Compound; Symmetry; System; lab value; Theory; Result
YCoAl5; #123; -; -; PBEsol; lowest zone-center optical phonon frequency (negative if imaginary) 161.5 cm⁻¹
MgCd2Se3; #36; -2% biaxial strain parallel to (001); -; HSE06; lowest zone-center optical phonon frequency (negative if imaginary) 38.70 cm⁻¹
CdHg4SSeTe3; #8; -; -; PBEsol; lowest zone-center optical phonon frequency (negative if imaginary) 18.48 cm⁻¹
aluminium nitride (AlN); #216; applied [001]–[110] shear of +3.6%; -; MEAM (force field); lowest zone-center optical phonon frequency (negative if imaginary) 800.4 cm⁻¹
RbKSb2S4; C2; +1.6% biaxial strain in the (001) plane, other dimensions held; -; r2SCAN; lowest zone-center optical phonon frequency (negative if imaginary) 40.52 cm⁻¹
Co2PtNi; #139; -2% biaxial strain parallel to (100); -; PET-OMat-S (machine-learned potential); lowest zone-center optical phonon frequency (negative if imaginary) 162.0 cm⁻¹
K5H4Cl; #71; -; -; SevenNet-0 (machine-learned potential); lowest zone-center optical phonon frequency (negative if imaginary) 59.03 cm⁻¹
CsRbSn2O3; #166; 3 GPa; -; r2SCAN; lowest zone-center optical phonon frequency (negative if imaginary) 67.14 cm⁻¹
CuBiS2; #62; -; thermal conductivity = 0.5 W/(m K) (300 K); PBEsol; "lowest zone-center optical phonon frequency (negative if imaginary) 25.28 cm⁻¹; average lattice thermal conductivity at 300 K 2.779 W/(m·K); directionally averaged lattice thermal conductivity at 300 K without isotope scattering 2.784 W/(m·K)"
TiGeSi2O8; #71; +1.6% biaxial (001) strain at constant perpendicular cell length; -; r2SCAN+D3(BJ); "lowest zone-center optical phonon frequency (negative if imaginary) 127.9 cm⁻¹; mean clamped-ion dielectric constant 4.438; orientationally averaged refractive index in the long-wavelength limit 2.107"
Sc2AlN3; #12; -; -; PBEsol; "lowest zone-center optical phonon frequency (negative if imaginary) 161.4 cm⁻¹; average lattice thermal conductivity at 300 K 10.64 W/(m·K); directionally averaged lattice thermal conductivity at 300 K without isotope scattering 10.65 W/(m·K)"
Pt4Pd6LiAu; #139; -; -; r2SCAN; lowest zone-center optical phonon frequency (negative if imaginary) 54.28 cm⁻¹